alpha-quartz SiO2 / PBE+D3(BJ) / calculated widest gap in the density of states around EF 5.705 eV / calculated E_gap (HOMO-LUMO) 5.705 eV; vs experiment: band gap = 8.9 eV (α-quartz)
In3GaSe3S (space group P3m1) / DFT-LDA / calculated widest gap in the density of states around EF 0.276 eV / calculated E_gap (HOMO-LUMO) 0.276 eV
GaScAl2O6 (space group R3), neutral Sc-on-Ga antisite, 40-atom cell / GGA-PBE / calculated widest gap in the density of states around EF 4.625 eV / calculated E_gap (HOMO-LUMO) 4.625 eV
ordered AlTe0.5Se0.5 (space group R3m), neutral tellurium-on-selenium antisite, 28-atom cell / RPBE+D3 / calculated widest gap in the density of states around EF 0.873 eV / calculated E_gap (HOMO-LUMO) 0.873 eV
In2AlGaS6 (space group R3), Pb substituting for In (site 1 of 2), 1 in 6 / SCAN (remark: doubtful) / calculated widest gap in the density of states around EF 0.433 eV
ordered In0.5Al0.5P (space group R3m), tellurium-for-phosphorus substitution (site 5 of 8), 3.12% Te / GGA-PBE (remark: doubtful) / calculated widest gap in the density of states around EF 0.733 eV; vs experiment: In0.5Al0.5P (zincblende random alloy, F-43m): smallest direct gap = 2.6 eV (film, low-temperature optical absorption)
SnGeSi14 (space group P-4m2) / PBE0@PBE / calculated widest gap in the density of states around EF 1.432 eV / calculated E_gap (HOMO-LUMO) 1.432 eV
MgCdTe2 (space group P-4m2) / GGA-PBEsol / calculated widest gap in the density of states around EF 1.424 eV / calculated E_gap (HOMO-LUMO) 1.424 eV
ordered Mo0.5W0.5O3 (space group P4mm), neutral molybdenum-on-tungsten antisite, 32-atom cell / r²SCAN / calculated widest gap in the density of states around EF 0.378 eV / calculated E_gap (HOMO-LUMO) 0.378 eV
Ge5SnN8 (space group Pm) / DFT-LDA / calculated widest gap in the density of states around EF 1.326 eV / calculated E_gap (HOMO-LUMO) 1.326 eV
ZrSiC2 (space group P3m1) / GGA-PBEsol / calculated widest gap in the density of states around EF 0.658 eV / calculated E_gap (HOMO-LUMO) 0.658 eV
indium gallium aluminum phosphide In3Ga2AlP6 (space group P3m1), neutral vacant phosphorus site (site 5 of 6), 36-atom cell / PBE0 (remark: doubtful) / calculated widest gap in the density of states around EF 0.779 eV / total spin moment per cell 1 Bohr magnetons
1T-HfS2 / WC / calculated widest gap in the density of states around EF 0.918 eV / calculated E_gap (HOMO-LUMO) 0.918 eV; vs experiment: band gap = 1.96 eV (indirect)
tetragonal perovskite NaTaO3, neutral hydrogen in an interstitial position, 30-atom cell / DFT-LDA / calculated widest gap in the density of states around EF 1.131 eV / calculated E_gap (HOMO-LUMO) 0.964 eV; vs experiment: undoped NaTaO3 (phase not stated): band gap = 4.0 eV (powder, NiO-loaded photocatalyst)
potassium silver arsenide K2AgAs (space group Cmcm) / HSE06@PBE / calculated widest gap in the density of states around EF 1.703 eV / calculated E_gap (HOMO-LUMO) 1.703 eV
cadmium telluride CdTe, bismuth-for-cadmium substitution, 1 in 16 / GGA-PBEsol / calculated widest gap in the density of states around EF 1.082 eV / calculated E_gap (HOMO-LUMO) 0.000 eV; vs experiment: undoped CdTe (F-43m): band gap = 1.49 eV (300 K)
InGaAl2O6 (space group R3), Pb substituting for In, 1 in 4 / TPSS / calculated widest gap in the density of states around EF 1.488 eV / calculated E_gap (HOMO-LUMO) 0.000 eV
hexagonal La2O3 / TPSS / calculated widest gap in the density of states around EF 3.998 eV / calculated E_gap (HOMO-LUMO) 3.998 eV; vs experiment: band gap = 5.5 eV (optical edge)
In5AlP4As2 (space group P3m1), neutral phosphorus-on-arsenic antisite (next to 4 In), 36-atom cell / GGA-PBEsol / calculated widest gap in the density of states around EF 0.550 eV / calculated E_gap (HOMO-LUMO) 0.550 eV
GaB2Al3N6 (space group P31m), neutral B vacancy, 36-atom cell / rSCAN / calculated widest gap in the density of states around EF 2.608 eV / calculated E_gap (HOMO-LUMO) 0.869 eV
Cs2ReCl6 (space group Fm-3m), W substituting for Re, 1 in 4 / vdW-DF2 / calculated widest gap in the density of states around EF 0.776 eV / calculated E_gap (HOMO-LUMO) 0.000 eV
Na6S2O8FCl (space group Fm-3m), neutral chlorine-on-sulfur antisite, 36-atom cell / HSE06@PBE / calculated widest gap in the density of states around EF 3.914 eV / calculated E_gap (HOMO-LUMO) 1.975 eV / total spin moment per cell 1 Bohr magnetons / maximum spin magnetic moment on a single atom 0.137 Bohr magnetons
cesium magnesium zinc fluoride Cs2MgZnF6 (space group Fm-3m), lithium-for-zinc substitution, 1 in 4 / GGA-PBEsol / calculated widest gap in the density of states around EF 5.698 eV / calculated E_gap (HOMO-LUMO) 0.000 eV
GaAl2Sb2As (space group P3m1), neutral Ga interstitial, 24-atom cell / MS2 / calculated widest gap in the density of states around EF 0.485 eV / calculated E_gap (HOMO-LUMO) 0.000 eV